| Crystal | Symmetry | Case | Functional | Result | measured |
|---|---|---|---|---|---|
| rhombohedral yttrium gallium sulfide YGa3S6 | R3, No. 146 | - | HSE06 | calculated Eg^dir 3.40 eV | - |
| NaLiSb2O4 | Pc | - | r²SCAN | mass density 4.03 g/cm^3; cohesive energy 4.03 eV atom⁻¹ | - |
| Hg2GeO4 | Fddd | - | r2SCAN+rVV10 | volume 14.3 Å³ per atom | volume = 14.35 Å³/atom (diffraction) |
| monoclinic yttrium titanium nitride YTi3N5 | Cm, No. 8 | - | HSE06 | calculated Eg^dir 2.73 eV | - |
| orthorhombic europium hafnium oxide EuHfO3 | Imma, No. 74 | - | r2SCAN+U, with Eu²⁺ and U = 5 eV | lowest empty 4f level in r2SCAN+U 13.0 eV; position of the highest occupied 4f level (r2SCAN+U) 2.1 eV | - |
| tetragonal BaSrZr2O3N2 | P4/nmm, No. 129 | - | r²SCAN | elastic shear modulus 69.2 GPa; elastic modulus 178 GPa | - |
| rhombohedral radium thorium bromide RaThBr6 | R-3, No. 148 | - | r²SCAN | volume 35.5 Å³ per atom | - |
| monoclinic barium bismuth nickel oxide BaBi2NiO6 | P21, No. 4 | - | r2SCAN+U | total magnetic moment per atom 0.00 Bohr magnetons per atom | - |
| tetragonal zirconium chromium hydride ZrCr2H2 | I-4, No. 82 | - | PBE | max. atomic moment 0.99 Bohr magnetons; μ_0M_s 0.00 T; magnitude of the spin polarization at the Fermi level 0.0 %; energy of the lowest non-ferromagnetic order relative to the ferromagnetic state -13 meV per magnetic atom | - |
| tetragonal Li5Mn2SbP2 | I4/mmm, No. 139 | - | r2SCAN+rVV10 | formation energy per atom -0.71 eV atom⁻¹ | - |
| hexagonal YIrGa intermetallic | P-62m, No. 189 | spin polarisation off | r²SCAN | elastic shear modulus 40 GPa; elastic modulus 108 GPa | - |
| Cs2CaYI6 | P-6m2 | - | r²SCAN | calculated Eg^dir 0.90 eV; calculated Eg (with SOC) 0.63 eV | - |